Task: estimate the DFT-r2SCAN result for niobium tungsten aluminum boride (Nb3WAl2B2) in P3m1.
Answer: density 7.529 g/cm³, mean distance to the nearest neighbour 2.362 Å, lattice constant a 3.147 Å, lattice constant c 13.84 Å and mean distance from the W site to its 3 nearest neighbours 2.166 Å

Task: estimate the DFT-r2SCAN result for the Nb-Ru-Ti compound Nb2RuTi3 in P63/mmc.
Answer: density of states within about 0.4 eV of the Fermi level 0.761 states/eV per atom, shear modulus (Hill average) 71.63 GPa, Young's modulus (Hill average) 188.2 GPa, elastic constant C11 263.6 GPa, elastic constant C12 98.92 GPa and elastic constant C13 129.6 GPa

Task: estimate the DFT-PBEsol result for the Sr-Ca-Ni compound Sr2Ca3Ni2 in C2/m.
Answer: elastic Debye temperature 213.1 K

Q: What does DFT-HSE06 give for hafnium titanium zirconium silicide (HfTiZr4Si4) in P4/m (+2% biaxial strain in the (001) plane, other dimensions held)?
A: The density of states within about 0.2 eV of the Fermi level is 0.611 states/eV per atom, the energy relative to the unstrained cell is 15.60 meV/atom and the mean in-plane stress, positive in tension is 6.684 GPa.

Task: estimate the DFT-PBEsol result for barium copper oxide (BaCu2O3) in Cmmm.
Answer: volume 14.8 Å³ per atom

Task: estimate the DFT-PBEsol result for the Pd-Sn compound Pd3Sn in Fm-3m.
Answer: energy of formation -0.48 eV per atom

Task: estimate the vdW-DF result for the Ti-W-Al compound Ti2WAl2 in C2/m (at 10 GPa).
Answer: density of states within about 0.2 eV of the Fermi level 0.673 states/eV per atom

Task: estimate the TASK result for Zn2Cd4Se3Te3 in Cm.
Answer: calculated band gap 1.78 eV

Q: What does MACE-MPA-0 (machine-learned potential) give for yttrium gallium oxide (Y3GaO) in Pm-3m (remark: without LO-TO splitting)?
A: The top optical phonon is 378 cm⁻¹.

Q: What does DFT-r2SCAN give for α-SrSiO3 in C2/c (-1.2% uniaxial strain along [010])?
A: The lattice constant a is 12.39 Å, the lattice constant b is 7.072 Å, the lattice constant c is 10.96 Å, the density is 3.655 g/cm³, the mean distance to the nearest neighbour is 1.782 Å and the shortest distance from Sr to its first shell of neighbours is 2.442 Å.
As measured, SrSiO3 (C2/c) has a = 12.305, b = 7.129, c = 10.861 Å (single crystal, single-crystal diffraction, on the paper's own axes). As measured, unstrained SrSiO3 (monoclinic, C2/c) has a density of 3.65 g/cm³.

Task: estimate the DFT-HSE06 result for the Co-Ag-Al compound Co2AgAl in P4/mmm (remark: doubtful: it relaxed to a cell whose proportions differ from the given one's by over 8%).
Answer: density of states within about 0.2 eV of the Fermi level 0.236 states/eV per atom, spin polarisation near the Fermi level 7.36 % and largest spin moment on one atom 1.907 μB

Task: estimate the PET-OMAD-S (machine-learned potential) result for magnesium yttrium telluride (Mg3YTe4) in Cmmm.
Answer: shear modulus (Hill average) 31.68 GPa, Young's modulus (Hill average) 78.78 GPa, Poisson's ratio (Hill average) 0.243, longitudinal speed of sound in a polycrystal 4.223 km/s, transverse speed of sound in a polycrystal 2.460 km/s and elastic Debye temperature 272.0 K

Q: What does DFT-PBEsol give for TaGe in Fm-3m?
A: The calculated band gap is 0.00 eV.

Task: estimate the TPSS result for titanium niobium vanadium silicide (Ti2NbVSi4) in Pmmm (-1.5% biaxial strain in the (010) plane).
Answer: density of states within about 0.2 eV of the Fermi level 0.499 states/eV per atom

Task: estimate the DFT-r2SCAN result for the Fe-Ga compound Fe3Ga in Pm-3n.
Answer: net moment 1.87 μB per atom

Q: What does PET-OMat-S (machine-learned potential) give for the Cr-Pd compound CrPd2 in P21/m (+1.2% biaxial strain in the (001) plane)?
A: The energy relative to the unstrained cell is 2.087 meV/atom and the mean in-plane stress, positive in tension is 1.749 GPa.

Q: What does DFT-PBEsol give for ruthenium oxide (RuO2) in P42/mnm?
A: The volume is 10.3 Å³ per atom.
Experimentally, it has a volume of 10.45 Å³/atom (diffraction).

Task: estimate the DFT-r2SCAN result for KIrTe2 in R-3m.
Answer: mean electron mass 0.27 electron masses

Q: What does SevenNet-0 (machine-learned potential) give for the Mn-Co compound Mn15Co in Cmmm (remark: doubtful)?
A: The bulk modulus is 254 GPa.

Task: estimate the OFR2 result for RbCrS2O8 in P-3 (remark: doubtful).
Answer: mean electron mass 7.37 electron masses

Task: estimate the DFT-r2SCAN result for chromium cobalt selenide (CrCo2Se4) in C2/m.
Answer: volume 17.6 Å³ per atom

Q: What does PET-OMat-S (machine-learned potential) give for Cd3Zn2Se3Te2 in Cm (-1.5% uniaxial strain along [100])?
A: The volume is 29.5 Å³ per atom.

Task: estimate the DFT (LDA) result for potassium rhodium fluoride (KRhF6) in R-3.
Answer: density of states within about 0.2 eV of the Fermi level 0.794 states/eV per atom, spin polarisation near the Fermi level -99.61 % and largest spin moment on one atom 0.909 μB

Task: estimate the DFT-r2SCAN result for MgHg3S2Se2 in R3m.
Answer: energy of formation -0.40 eV per atom

Task: estimate the PET-OMat-S (machine-learned potential) result for Ba3Al2GeSi in C2/c.
Answer: volume 32.1 Å³ per atom

Task: estimate the DFT-PBEsol result for Ba2OsCoO6 in Fm-3m (remark: not the ground state).
Answer: density 8.128 g/cm³, mean distance to the nearest neighbour 2.128 Å, lattice constant a 7.971 Å and mean distance from the Os site to its 6 nearest neighbours 1.942 Å

Q: What does DFT-PBEsol give for Zn2Si2PSb2As in C2 (+1.5% biaxial strain in the (001) plane)?
A: The volume is 23.8 Å³ per atom.

Task: estimate the SevenNet-l3i5 (machine-learned potential) result for KRbNaHoF6 in P4/nmm.
Answer: energy of formation -3.33 eV per atom

Q: What does EAM (force field) give for the Au-Ag compound Au4Ag3 in Immm?
A: The shear modulus (Hill average) is 33.68 GPa, the Young's modulus (Hill average) is 93.68 GPa, the Poisson's ratio (Hill average) is 0.391, the longitudinal speed of sound in a polycrystal is 3.455 km/s, the transverse speed of sound in a polycrystal is 1.463 km/s and the elastic Debye temperature is 192.4 K.

Task: estimate the DFT (LDA) result for the Fe-Pt-Al compound Fe2PtAl3 in P4/mmm.
Answer: density of states within about 0.2 eV of the Fermi level 0.760 states/eV per atom, spin polarisation near the Fermi level -33.80 % and largest spin moment on one atom 0.249 μB

Task: estimate the PET-OMat-S+D3(BJ) (machine-learned potential) result for Os4Si3Ge3 in C222.
Answer: volume 14.7 Å³ per atom

Q: What does PET-OMat-S (machine-learned potential) give for MnFe2SiGe in Pmma?
A: The volume is 12.7 Å³ per atom.